[DFT-PBEsol] tetragonal O2 Zr1 [P42/nmc, #137], (100) face, slab thickness = 9.0 Å: conduction band minimum below the vacuum level = 2.12 eV; vs experiment: O2 Zr1 (phase not stated): electron affinity 2.4 eV
[DFT-PBEsol] BPC2 [P2221], (110) surface, 11.4 Å film: conduction band minimum below the vacuum level = 4.68 eV
[PBE0@PBE] corundum-type In2O3 [R-3c, #167], (0001) face, slab thickness = 4.9 Å: conduction band minimum below the vacuum level = 3.93 eV; vs experiment: In2O3 (Ia-3): electron affinity 4.5 eV
[DFT-PBEsol] monoclinic ordered GaAs0.75Sb0.25 [Cm, #8], (010) face, slab thickness = 10.2 Å: conduction band minimum below the vacuum level = 3.96 eV
[DFT-PBE] Ba2AgSb [Fm-3m], (110) surface, 11.8 Å film: conduction band minimum below the vacuum level = 2.70 eV
[DFT-PBEsol] CrBr2 [C2/m], sheet, 4 layers (remark: not the ground state): conduction band minimum below the vacuum level = 4.57 eV
[LAK] orthorhombic C1 Li1 [Immm, #71], (100) face, slab thickness = 9.1 Å: conduction band minimum below the vacuum level = 2.39 eV
[PBE+D3(BJ)] monoclinic Ga1 In5 Se6 [Cm, #8], atomically thin sheet, number of layers: 2 (remark: doubtful): conduction band minimum below the vacuum level = 4.45 eV
[rVV10] hexagonal B1 P1 [P63/mmc, #194], atomically thin sheet, number of layers: 2: conduction band minimum below the vacuum level = 4.72 eV
[HSEsol] monoclinic S1 Sb2 Se1 Te1 [P21/m, #11], (010) face, slab thickness = 4.1 Å: conduction band minimum below the vacuum level = 3.50 eV
[DFT (LDA)] rhombohedral ordered Cd0.5Hg0.5Te [R3m, #160], (11-20) face, slab thickness = 7.1 Å: conduction band minimum below the vacuum level = 3.80 eV
[PBE+D3] monoclinic Ag1 Cu1 Ge1 Se3 [Cm, #8], (010) face, slab thickness = 6.2 Å: conduction band minimum below the vacuum level = 4.36 eV
[DFT (LDA)] orthorhombic ordered Ga0.5Al0.5As [Pmn21, #31], (110) face, slab thickness = 10.8 Å: conduction band minimum below the vacuum level = 4.09 eV
[DFT (LDA)] FeC2N2Te2 [C2/m], sheet, 2 layers (remark: doubtful): conduction band minimum below the vacuum level = 3.90 eV
[DFT (r2SCAN)] rhombohedral Mo1 Se1 Te1 [R3m, #160], atomically thin sheet, number of layers: 3 (remark: doubtful): conduction band minimum below the vacuum level = 3.44 eV
[HSE06@PBE] rhombohedral ordered Ga0.5Al0.5N [R3m, #160], (11-20) face, slab thickness = 9.5 Å: conduction band minimum below the vacuum level = 3.37 eV
[optB86b-vdW] TlAlPAs [P3m1], (11-20) surface, 8.2 Å film: conduction band minimum below the vacuum level = 4.30 eV
[PBE+D3(BJ)] trigonal Cd2 Te3 Zn1 [P3m1, #156], (11-20) face, slab thickness = 6.7 Å: conduction band minimum below the vacuum level = 3.57 eV
[DFT (r2SCAN)] Cr1 Si1 Te3, atomically thin sheet: conduction band minimum below the vacuum level = 4.46 eV
[DFT (LDA)] β-Si3N4 [P63/m], (0001) surface, 4.4 Å film: conduction band minimum below the vacuum level = 4.88 eV; vs experiment: Si3N4 (amorphous): electron affinity 2.1 eV
[PBE+D3(BJ)] hexagonal Ca1 Cl1 H1 [P63/mmc, #194], (11-20) face, slab thickness = 5.8 Å: conduction band minimum below the vacuum level = 1.70 eV
[DFT (r2SCAN)] rhombohedral B1 Ga1 P2 [R3m, #160], (11-20) face, slab thickness = 7.1 Å: conduction band minimum below the vacuum level = 4.56 eV
[HSE06@PBE] tetragonal γ-LiAlO2, (001) face, slab thickness = 6.3 Å: conduction band minimum below the vacuum level = 2.16 eV
[DFT-PBEsol] zinc-blende GaP [F-43m, #216], (110) face, slab thickness = 15.6 Å: conduction band minimum below the vacuum level = 4.29 eV; vs experiment: electron affinity 3.74 eV ((110) face, photoemission ionisation energy less the band gap)